{"compound": "hexagonal MoSn2", "space_group": "P6222, hexagonal", "method": "PBE0@PBE", "remark": "doubtful: the step to a band edge, which was taken from another method's bands, may not hold here", "calculated VBM–CBM gap [eV]": 1.3}
{"compound": "orthorhombic Ag2BrCl", "space_group": "Imma, orthorhombic", "method": "SCAN", "calculated VBM–CBM gap [eV]": 1.1}
{"compound": "Zn2SSe", "space_group": "R3m", "method": "GW (G0W0 from PBE)", "calculated VBM–CBM gap [eV]": 2.7}
{"compound": "tetragonal O4TaV", "space_group": "P-421m, tetragonal", "system": "on the lattice of TaNbO4", "method": "LDA", "calculated VBM–CBM gap [eV]": 0.0}
{"compound": "trigonal TaTi", "space_group": "P3m1, trigonal", "method": "r2SCAN", "calculated VBM–CBM gap [eV]": 0.0}
{"compound": "orthorhombic AlBrCuN", "space_group": "I212121, orthorhombic", "system": "+1.6% biaxial strain in the (001) plane", "method": "PBE", "calculated VBM–CBM gap [eV]": 0.4}
{"compound": "NbW3S4Se4", "space_group": "Pm", "system": "-0.75% uniaxial strain along [010]", "method": "r²SCAN+D3(BJ)", "calculated VBM–CBM gap [eV]": 0.0}
{"compound": "orthorhombic N2NbTa", "space_group": "Imm2, orthorhombic", "method": "PBEsol", "calculated VBM–CBM gap [eV]": 0.0}
{"compound": "MnGa4", "space_group": "Im-3m", "system": "+2.4% biaxial strain in the (001) plane", "measured": "unstrained MnGa4 (Im-3m): band gap = 0 eV (a metal, no gap)", "method": "PBE", "calculated VBM–CBM gap [eV]": 0.0}
{"compound": "trigonal CdCu2GeO4", "space_group": "P-3m1, trigonal", "method": "PBE+D3(BJ)", "calculated VBM–CBM gap [eV]": 0.0}
{"compound": "tetragonal Ca2FeMoSi2", "space_group": "P-4m2, tetragonal", "system": "at 6 GPa", "method": "r²SCAN+rVV10", "calculated VBM–CBM gap [eV]": 0.0}
{"compound": "tetragonal Cd4O4PY", "space_group": "P4/mmm, tetragonal", "method": "r2SCAN", "calculated VBM–CBM gap [eV]": 0.4}
{"compound": "Zn4S2SeTe", "space_group": "P3m1", "system": "+1.5% uniaxial strain along [0001]", "method": "PBE+D3", "calculated VBM–CBM gap [eV]": 0.5}
{"compound": "rhombohedral Cd2S4SeZn3", "space_group": "R3m, rhombohedral", "method": "WC", "calculated VBM–CBM gap [eV]": 1.4}
{"compound": "PbZrO3", "space_group": "Amm2", "system": "+0.75% uniaxial strain along [010]", "method": "PBE", "calculated VBM–CBM gap [eV]": 2.6}
{"compound": "monoclinic zirconium(IV) selenide", "space_group": "P21/c, monoclinic", "measured": "ZrSe2 (P-3m1): band gap = 1.12 eV (single crystal, optical absorption)", "method": "SCAN", "calculated VBM–CBM gap [eV]": 0.6}
{"compound": "trigonal MoSSe3W", "space_group": "P3m1, trigonal", "system": "-2.25% biaxial strain in the (0001) plane", "method": "GW (G0W0 from PBE)", "calculated VBM–CBM gap [eV]": 1.2}
{"compound": "orthorhombic scandium orthotantalate", "space_group": "Cmc21, orthorhombic", "method": "r2SCAN", "calculated VBM–CBM gap [eV]": 4.1}
{"compound": "monoclinic Ge2K2Se5", "space_group": "P21/m, monoclinic", "system": "+4.5% shear strain between [001] and [010]", "method": "PBE0", "remark": "doubtful: the k-points may have missed a band edge, or a crossing of bands", "calculated VBM–CBM gap [eV]": 3.5}
{"compound": "tetragonal BClCu4N2", "space_group": "P4/mmm, tetragonal", "method": "LDA", "calculated VBM–CBM gap [eV]": 0.0}
{"compound": "GeSc2Se2Te2", "space_group": "I-4m2", "system": "-0.8% biaxial strain in the (001) plane", "method": "PBEsol", "calculated VBM–CBM gap [eV]": 0.0}
{"compound": "high quartz (silicon(IV) oxide)", "measured": "SiO2 (phase not stated): band gap = 9.0 eV (indirect)", "method": "PBE0@PBE", "calculated VBM–CBM gap [eV]": 8.1}
{"compound": "MoSe2", "system": "sheet", "method": "rSCAN", "calculated VBM–CBM gap [eV]": 1.5}
{"compound": "rhombohedral AlInO3", "space_group": "R3c, rhombohedral", "method": "HSE06@PBE", "calculated VBM–CBM gap [eV]": 4.0}
{"compound": "trigonal S3TeW2", "space_group": "P3m1, trigonal", "method": "vdW-DF-cx", "remark": "doubtful: so small a gap may close between the k-points", "calculated VBM–CBM gap [eV]": 0.0}
{"compound": "trigonal SSn4Te7", "space_group": "P3m1, trigonal", "method": "LDA", "calculated VBM–CBM gap [eV]": 0.0}
{"compound": "HgS", "space_group": "P63/mmc", "measured": "HgS (α (cinnabar, hexagonal), P3121): band gap = 2.0 eV", "method": "PBE+D3(BJ)", "calculated VBM–CBM gap [eV]": 0.0}
{"compound": "tetragonal CuNaSc2Te4", "space_group": "P4/mmm, tetragonal", "method": "r2SCAN", "calculated VBM–CBM gap [eV]": 0.0}
{"compound": "wurtzite aluminium nitride", "measured": "band gap = 6.0 eV (hexagonal)", "method": "HSE06", "calculated VBM–CBM gap [eV]": 5.7}
{"compound": "B3 silver monobromide", "measured": "AgBr (Fm-3m): band gap = 2.6 eV", "method": "HSE06", "calculated VBM–CBM gap [eV]": 2.4}
{"compound": "A-type dipraseodymium trioxide", "space_group": "P-3m1, trigonal", "system": "+2% biaxial strain in the (10-10) plane", "measured": "unstrained Pr2O3 (hexagonal, P-3m1): band gap = 3.8 eV", "method": "PBE", "calculated VBM–CBM gap [eV]": 0.0}
{"compound": "orthorhombic GeSi", "space_group": "Pmma, orthorhombic", "system": "at 6 GPa", "measured": "Si0.5Ge0.5 (alloy, amorphous): optical gap = 1.43 eV (film, hydrogenated a-Si,Ge:H, about 50 at.% Ge, magnetron sputtered, Tauc plot)", "method": "LDA", "calculated VBM–CBM gap [eV]": 0.3}